How well do first-principles methods describe Na2BeB2O5 (C2/c)?

Volume. Measurements give 10.51 Å³/atom (293 K, diffraction). Calculations give 10 Å³/atom with r2SCAN+rVV10, 10.44 Å³/atom with PBEsol, 10.34 Å³/atom with the RPA on the volume (on PBEsol's orbitals), 10.94 Å³/atom with PBE and 10.27 Å³/atom with r2SCAN.